PBE gives NaNiH3 (Pm-3m) a density of 3.57 g cm⁻³, an E_compound − E_competing phases of -1 meV per atom, a cohesive energy of the solid of 2.69 eV atom⁻¹ and an electronic density of states at the Fermi level N(E_F) of 0.17 per eV per atom.
PBE gives trigonal HfLaO6Sb (P312, No. 149) an enthalpy of formation of -2.7 eV atom⁻¹.
PBEsol+DMFT at 600 K with a fixed double counting, paramagnetic predicts that Ca2HfMoO6 (P21/c) (double counting: fixed, kelvin: 600) has a maximum persistent local magnetic moment along one axis in the paramagnetic state (DMFT) of 1.8 Bohr magnetons and a largest unscreened (instantaneous) local moment along one axis within DMFT of 2.15 Bohr magnetons.
the RPA on formation and cohesion (on PBEsol's orbitals) predicts that gamma-Bi2Pt has a formation energy E_f at the RPA level of -0.24 eV atom⁻¹.
r2SCAN+U+rVV10 gives orthorhombic CoCu2O3 (Pmmn, No. 59) a density of 6.51 g cm⁻³ and an E_compound − E_competing phases of 36 meV per atom.
RPBE predicts that orthorhombic Al2CsF7 (Cmcm, No. 63) (compare: mixture) has a RPBE equilibrium volume of 16.00 Å^3/atom and a formation energy computed using the RPBE functional of -3.285 eV atom⁻¹.
r2SCAN gives cubic BaCd2 (Fd-3m, No. 227) an enthalpy of formation of -0.3 eV atom⁻¹.
LAK predicts that orthorhombic Cs2P3 (Fmmm, No. 69) has a volume per atom of 37 Å^3/atom. Experiment gives it a volume of 35.29 Å³/atom (diffraction).